* Ga4As3Sb in Cm: PET-OMat-S (machine-learned potential) average volume per atom 25 Å³/atom
* hexagonal WMoSe2Te2 in P-6m2, No. 187: rev-vdW-DF2 average volume per atom 23 Å³/atom
* trigonal Ga6AsN5 in P31m, No. 157, -1.2% biaxial strain in the (0001) plane: PBEsol average volume per atom 13 Å³/atom
* tetragonal Sr2SnPbO6 in P4/mmm, No. 123: MACE-MPA-0 (machine-learned potential) average volume per atom 15 Å³/atom
* trigonal In2AlNAs2 in P3m1, No. 156, at 4.5 GPa: PBEsol average volume per atom 20 Å³/atom
* hexagonal Co2Pt2PbGe in P-6m2, No. 187: MACE-MPA-0 (machine-learned potential) average volume per atom 16 Å³/atom
* trigonal HgZnSeTe in P3m1, No. 156: PET-OMat-S (machine-learned potential) average volume per atom 30 Å³/atom
* In3SbP2 in I-4m2, -0.5% biaxial strain in the (110) plane: r²SCAN average volume per atom 29 Å³/atom
* orthorhombic Ga2B2N3As in Pmm2, No. 25, at 4 GPa: rev-vdW-DF2 average volume per atom 13 Å³/atom
* CaAl2Si2-type BaMg2As2: PBE average volume per atom 28 Å³/atom
* rhombohedral ScInN2 in R-3m, No. 166, +2.4% biaxial strain in the (0001) plane: PBE average volume per atom 13 Å³/atom
* orthorhombic ZrPt2Si3 in Pmc21, No. 26: PET-OMat-S (machine-learned potential) average volume per atom 16 Å³/atom
* orthorhombic HfSiC2 in Pmm2, No. 25: rev-vdW-DF2 average volume per atom 12 Å³/atom
* Ti2CN in R-3m: PBE average volume per atom 10 Å³/atom
* NbPtSe4 in P2/m, at 4 GPa: PBE+D3(BJ) average volume per atom 20 Å³/atom
* trigonal Nb6CN2 in P312, No. 149: PBEsol average volume per atom 13 Å³/atom
* NaFeSn3O8 in Cm: PBE+U average volume per atom 14 Å³/atom
* trigonal LaYO3 in P3m1, No. 156, -2.4% biaxial strain in the (11-20) plane: CHGNet 0.3.0+D3(BJ) (machine-learned potential) average volume per atom 15 Å³/atom
* tetragonal PbGeSi14 in P-42m, No. 111: PBE average volume per atom 22 Å³/atom
* tetragonal Sr2GaTaO6 in I4/m, No. 87, -1% uniaxial strain along [001]: PBEsol average volume per atom 12 Å³/atom; vs experimental value: unstrained Sr2GaTaO6 (I4/m): volume 12.27 Å³/atom (298 K, diffraction)
* Cs2Se in P21/c: PBE average volume per atom 47 Å³/atom
* tetragonal Ba2CaTi3O9 in P4/mmm, No. 123: MACE-MPA-0 (machine-learned potential) average volume per atom 13 Å³/atom
* hexagonal WMo2C3 in P-6m2, No. 187: revTPSS average volume per atom 10 Å³/atom
* tetragonal Ti2AgCu in P4mm, No. 99: PET-MAD-S 1.6 (machine-learned potential) average volume per atom 16 Å³/atom
* orthorhombic KBSi2O6 in P212121, No. 19, -1.5% uniaxial strain along [001]: PBEsol average volume per atom 12 Å³/atom; vs experimental value: unstrained KBSi2O6 (P212121): volume 12.23 Å³/atom (diffraction)
* tetragonal Cs2RbTaO8 in I-42m, No. 121, +1% biaxial strain in the (001) plane: SevenNet-0 (machine-learned potential) average volume per atom 20 Å³/atom
* rhombohedral AgCrTe2 in R3m, No. 160, +2% biaxial strain in the (0001) plane: SevenNet-l3i5 (machine-learned potential) average volume per atom 27 Å³/atom
* tetragonal Be12V in I4/mmm, No. 139, +1% biaxial strain in the (001) plane: PBEsol average volume per atom 8 Å³/atom
* rhombohedral GaAlO3 in R-3c, No. 167: PBE average volume per atom 10 Å³/atom
* orthorhombic V2TlO5 in Pmn21, No. 31: PBE+U average volume per atom 16 Å³/atom
* monoclinic Ga3AlO6 in Cm, No. 8, -2.25% biaxial strain in the (010) plane: GFN1-xTB (tight binding) average volume per atom 11 Å³/atom
* tetragonal CdZnS2 in P-4m2, No. 115, +2.25% biaxial strain in the (001) plane: MACE-MPA-0 (machine-learned potential) average volume per atom 23 Å³/atom